Simulation summary

Crystal  Symmetry  System  expt.  Theory  Result
ordered Ba$_{0.5}$Sr$_{0.5}$Te  P4/mmm, no. 123  -  -  DFT (r2SCAN)  enthalpy of formation -2.06 eV/atom
Mg$_{5}$S$_{2}$SeTe$_{2}$  Cm, no. 8  -  -  PET-OMat-S (machine-learned potential)  mean atomic volume 27.9 Å3/atom
BaLa2Cd  P4mm  -  -  r²SCAN+SOC  enthalpy of formation -0.13 eV/atom
CaInO$_{6}$I  P312, no. 149  -  -  hybrid DFT (HSE06)  enthalpy of formation -1.43 eV/atom
PtPdAgSb  F-43m  -  -  hybrid DFT (HSE06)  density of states within about 0.2 eV of the Fermi energy 0.354 states/eV per atom; mean carrier speed at the Fermi energy 8.474 10⁵ m/s; shear modulus (VRH average) 16.01 GPa; isotropic Young's modulus in the Voigt–Reuss–Hill (VRH) scheme 46.29 GPa; elastic stiffness coefficient c$_{11}$ 147.2 GPa; elastic stiffness coefficient c$_{12}$ 140.2 GPa
Ca$_{4}$TeSIBr  P2/m, no. 10  -  -  PET-OMat-S (machine-learned potential)  shear modulus (VRH average) 15.77 GPa; isotropic Young's modulus in the Voigt–Reuss–Hill (VRH) scheme 39.90 GPa; highest Gamma-point phonon wavenumber of the calculated cell 252.5 cm-1; enthalpy of mixing ΔH$_{mix}$ from the P2/m end members Ca$_{4}$TeSI$_{2}$ and Ca$_{4}$TeSBr$_{2}$ 16.99 meV atom⁻¹; isotropic Poisson ratio (VRH) 0.265; longitudinal wave speed c$_{L}$ in a polycrystal 3.664 km s⁻¹
Y$_{3}$Ru$_{2}$In  P4/mmm, no. 123  -  -  DFT (r2SCAN)  enthalpy of formation -0.47 eV/atom
CsBaBr3  R-3c  -  -  PET-OMAD-S (machine-learned potential)  enthalpy of formation -2.12 eV/atom
delafossite PdCoO2  R-3m  +1.5% uniaxial strain along [0001]  unstrained PdCoO2 (R-3m): plasma energy = 4.09 eV (single crystal, in the basal plane, Drude fit to the optical conductivity)  DFT-PBEsol  density of states within about 0.2 eV of the Fermi energy 0.182 states/eV per atom; mean carrier speed at the Fermi energy 4.757 10⁵ m/s; orientationally averaged unscreened plasma frequency 3.467 eV; free-carrier plasma energy in the ab plane 4.235 eV; mean ρ$_{0}$ × λ over crystal directions 22.58 10⁻¹⁶ Ω m²; ρλ perpendicular to the c-axis 15.16 10⁻¹⁶ Ω m²
Li$_{2}$CdSiTe$_{4}$  I$\bar{4}$2m, no. 121  -  -  hybrid DFT (HSE06)  enthalpy of formation -0.64 eV/atom
Ti$_{4}$IrAg  P4/mmm, no. 123  -  -  DFT (LDA)  density of states within about 0.2 eV of the Fermi energy 0.554 states/eV per atom
CaAg$_{2}$In  P4/mmm, no. 123  -  -  vdW-DF-cx  density of states within about 0.2 eV of the Fermi energy 0.463 states/eV per atom; shear modulus (VRH average) 22.60 GPa; isotropic Young's modulus in the Voigt–Reuss–Hill (VRH) scheme 60.11 GPa; elastic stiffness coefficient c$_{11}$ 90.03 GPa; elastic stiffness coefficient c$_{12}$ 37.47 GPa; elastic stiffness coefficient c$_{13}$ 51.33 GPa